Formula	Space group	Case	experiment	Functional	Remark	Bulk modulus B0 [GPa]
WRh	P6̄m2	-	-	DFT (PBEsol)	-	312
ordered Mg₀.₄Zn₀.₆Se	R3m	-	-	MACE-MPA-0 (machine-learned potential)	-	52
LiBi	P4/mmm	-	-	SevenNet-0 (machine-learned potential)	-	34
Mg₂CdCaO₄	Cm	-	-	DFT (PBEsol)	-	101
TiSiO₄	Cmmm	-	-	DFT (PBE)	-	236
Ga2PAs	P3m1	on the lattice of In2PAs	-	PET-OMat-S+D3(BJ) (machine-learned potential)	-	19
MgSiN₂	P3m1	-	MgSiN2 (Pna21): bulk modulus 184 GPa (powder)	PET-OMat-S+D3(BJ) (machine-learned potential)	-	157
ordered CuIn₀.₅Al₀.₅O₂	P3̄m1	-	-	r2SCAN meta-GGA	-	158
Ta₂NbGe₃	P3̄m1	-	-	DFT (PBEsol)	-	162
Al	Fm3̄m	-	bulk modulus 70 GPa (approximate)	DFT (PBEsol)	-	83
SrFeSO₂	P4/mmm	-	-	PET-OMat-S (machine-learned potential)	-	84
ZrSnS4	Imma	-	-	MACE-MPA-0 (machine-learned potential)	-	40
VNbC₂	P4/mmm	-	-	DFT (PBE)	-	296
HfBrCl	P4/nmm	-	-	PET-OMat-S (machine-learned potential)	-	79
ScYGaN₃	Cm	-	-	SevenNet-l3i5 (machine-learned potential)	-	123
PtSi	P4/nmm	-	-	r2SCAN meta-GGA	-	196
fcc Ag	-	-	bulk modulus 100.7 GPa (fcc)	revPBE	-	78
MnCoFe₃Ni₃	P4̄m2	-	-	SevenNet-l3i5 (machine-learned potential)	not the ground state	98
Co₂FeCd	Fm3̄m	-	-	SevenNet-0 (machine-learned potential)	-	174
TiAgAl	P3m1	constrained to the TiCuAl lattice	-	MACE-MPA-0 (machine-learned potential)	-	169
ZrNiSi₂	P4/mmm	-	-	PET-OMat-S (machine-learned potential)	-	130
RuMn3Se8	R-3	-	-	PET-OMat-S (machine-learned potential)	-	150
ilmenite MgSnO₃	-	-	-	r²SCAN+D3(BJ)	-	164
VC	Fm3̄m	constrained to the TaC lattice	-	SevenNet-l3i5 (machine-learned potential)	-	85